{"compound": "TaHf2S2Se4", "space_group": "Cm", "method": "DFT (LDA)", "formation energy [eV per atom]": -1.26}
{"compound": "TiPtAu", "space_group": "I4mm", "method": "DFT (PBEsol)", "formation energy [eV per atom]": -0.72}
{"compound": "SrAuAs", "space_group": "P6₃/mmc", "system": "at the lattice parameters of SrAuP", "method": "DFT (PBEsol)", "shear modulus (Hill average) [GPa]": 44.57, "Young's modulus (Hill average) [GPa]": 114.9, "elastic constant C11 [GPa]": 209.0, "elastic constant C12 [GPa]": 106.7, "elastic constant C13 [GPa]": 43.98, "elastic constant C33 [GPa]": 97.99}
{"compound": "Y₂CoIr₂Rh", "space_group": "C2/m", "method": "OFR2", "density of states within about 0.2 eV of the Fermi level [states/eV per atom]": 0.848}
{"compound": "In₂RuAlO₆", "space_group": "R-3", "system": "at the lattice parameters of Bi₂RuAlO₆", "method": "DFT (PBEsol)", "density of states within about 0.2 eV of the Fermi level [states/eV per atom]": 0.445, "spin polarisation near the Fermi level [%]": -97.47, "largest spin moment on one atom [μB]": 0.786}
{"compound": "CB₄Cl₆O", "space_group": "R3m", "system": "at 0.5 gigapascals", "observed": "CB4Cl6O (R3m) at ambient pressure: volume = 22.69 Å³/atom (292 K, diffraction)", "method": "r²SCAN+D4", "volume [Å³ per atom]": 20.5}
{"compound": "MgBi2O6", "space_group": "Cmmm", "observed": "MgBi2O6 (P42/mnm): optical gap = 1.61 eV (diffuse reflectance)", "method": "HSE12", "calculated smallest direct gap [eV]": 0.676}
{"compound": "CaC₂", "space_group": "I4/mmm", "system": "-3.6% equibiaxial strain in (110), other strain components zero", "method": "PET-OMAD-S (machine-learned potential)", "energy relative to the unstrained cell [meV/atom]": 28.42, "mean in-plane stress, positive in tension [GPa]": -9.055}
{"compound": "C₂Cl₄N₃P", "space_group": "Cmcm", "system": "(001) biaxial strain, ε = -0.5%", "method": "r²SCAN+D3(BJ)", "hole mass (harmonic mean over directions) [m_e]": 1.743, "energy relative to the unstrained cell [meV/atom]": 0.101, "mean in-plane stress, positive in tension [GPa]": -0.193}
{"compound": "beta′-AgMg", "observed": "density = 6.111 g/cm³ (beta', single crystal, 77 K), a = 3.31 Å (CsCl type, 298 K)", "method": "DFT (PBEsol)", "density [g/cm³]": 6.208, "mean distance to the nearest neighbour [Å]": 2.842, "lattice constant a [Å]": 3.282, "mean distance from the Mg site to its 8 nearest neighbours [Å]": 2.842}
{"compound": "PtPd2Au", "space_group": "P4/mmm", "system": "+2% biaxial strain in the (001) plane", "method": "WC", "calculated band gap [eV]": 0.00}
{"compound": "Ba2CoAu", "space_group": "R3m", "method": "PET-OMat-S (machine-learned potential)", "lowest optical phonon at the zone centre (negative if imaginary) [cm⁻¹]": 49.29}
{"compound": "Hf2PtGe", "space_group": "P21/m", "system": "on the lattice of Hf2CoGe", "method": "HISS", "density of states within about 0.2 eV of the Fermi level [states/eV per atom]": 0.415}
{"compound": "HfGeO₄", "space_group": "I-4m2", "observed": "HfGeO4 (I41/a): bulk modulus = 242 GPa (high-pressure angle-dispersive powder X-ray diffraction)", "method": "AM05", "bulk modulus [GPa]": 189}
{"compound": "B₄BiAsSb₂", "space_group": "Amm2", "system": "(001) biaxial strain, ε = -1.6%", "method": "GW (G₀W₀@HSE06)", "calculated band gap [eV]": 0.91}
{"compound": "PdAg₂Se", "space_group": "Cmcm", "system": "-2.25% equibiaxial strain in (001), other strain components zero", "method": "DFT (r2SCAN)", "density of states within about 0.2 eV of the Fermi level [states/eV per atom]": 0.118, "energy relative to the unstrained cell [meV/atom]": 12.71, "mean in-plane stress, positive in tension [GPa]": -5.195}